Task: estimate the PBEsol+SOC result for NbWC<sub>2</sub> in R3m (remark: doubtful: it includes the strain energy of another functional's geometry).
Answer: energy of formation -0.24 eV per atom

Q: What does optB86b-vdW give for CuTi<sub>2</sub>B<sub>2</sub> in P4/mbm?
A: The energy of formation is -0.60 eV per atom.

Q: What does r2SCAN+D3(BJ) give for InPS<sub>3</sub> in C2/m?
A: The energy of formation is -0.32 eV per atom.

Q: What does r2SCAN+D3(BJ)-ATM give for Y4N2Br3Cl3 in Cm?
A: The energy of formation is -2.40 eV per atom.

Q: What does PBEsol give for Ag<sub>4</sub>Sc<sub>3</sub>Y in Im-3m?
A: The energy of formation is -0.29 eV per atom.

Q: What does r²SCAN give for Hg<sub>4</sub>BeSSe<sub>4</sub> in R3m?
A: The energy of formation is -0.31 eV per atom.

Q: What does HSE06 give for wurtzite ZnTe in P6<sub>3</sub>mc (remark: doubtful: it includes the strain energy of another functional's geometry)?
A: The energy of formation is -0.60 eV per atom.
As measured, ZnTe (F-43m) has a formation enthalpy of -119.2 kJ/mol (experimental value from handbooks).

Task: estimate the PBEsol result for ordered Mg<sub>0.4</sub>Cd<sub>0.2</sub>Zn<sub>0.4</sub>O in Imm2.
Answer: energy of formation -1.83 eV per atom

Task: estimate the PET-OMAD-S (machine-learned potential) result for Sn<sub>3</sub>S<sub>2</sub>Se in Cmcm.
Answer: energy of formation -0.45 eV per atom

Task: estimate the OFR2 result for ordered Ga<sub>0.2</sub>Al<sub>0.8</sub>Sb<sub>0.4</sub>As<sub>0.6</sub> in R3m (remark: doubtful: it includes the strain energy of another functional's geometry).
Answer: energy of formation -0.35 eV per atom

Q: What does PBEsol give for CdLaAsO in P4/nmm?
A: The energy of formation is -1.83 eV per atom.

Task: estimate the r2SCAN+D3(BJ) result for SnPtS<sub>2</sub>Te<sub>2</sub> in P3m1.
Answer: energy of formation -0.46 eV per atom

Q: What does r²SCAN give for ordered Mg<sub>0.25</sub>Cd<sub>0.75</sub>O in Pmmm?
A: The energy of formation is -1.62 eV per atom.

Task: estimate the r2SCAN+rVV10 result for PbBa<sub>2</sub>O<sub>4</sub> in Pbam.
Answer: energy of formation -2.22 eV per atom

Task: estimate the PBEsol result for Ru2NiAl3 in P4/mmm.
Answer: energy of formation -0.67 eV per atom

Q: What does r²SCAN give for Li2GeSe3 in Cc?
A: The energy of formation is -0.91 eV per atom.

Q: What does MS0 give for HfSnSe3Te in P3m1 (remark: doubtful: it includes the strain energy of another functional's geometry)?
A: The energy of formation is -0.72 eV per atom.

Q: What does r2SCAN+SOC give for ZnBeGe<sub>2</sub>As<sub>4</sub> in I-42m (remark: doubtful: it includes the strain energy of another functional's geometry)?
A: The energy of formation is -0.23 eV per atom.

Q: What does LDA give for Sn<sub>2</sub>C<sub>3</sub> in I-4m2 (remark: doubtful: it includes the strain energy of another functional's geometry)?
A: The energy of formation is 1.28 eV per atom.

Task: estimate the r²SCAN result for CaNa2SiSTe3 in Cm.
Answer: energy of formation -1.08 eV per atom

Task: estimate the AM05 result for SrRuHgH6 in R3m.
Answer: energy of formation -0.31 eV per atom

Q: What does HSE06 give for Hg<sub>3</sub>Cd<sub>3</sub>S<sub>2</sub>Se<sub>4</sub> in P1?
A: The energy of formation is -0.53 eV per atom.

Task: estimate the LDA result for Sn<sub>2</sub>Zn<sub>4</sub>AuCuCa<sub>2</sub> in Amm2 (remark: doubtful: it includes the strain energy of another functional's geometry).
Answer: energy of formation -0.36 eV per atom

Q: What does r²SCAN give for TiGeAs in I4mm?
A: The energy of formation is -0.46 eV per atom.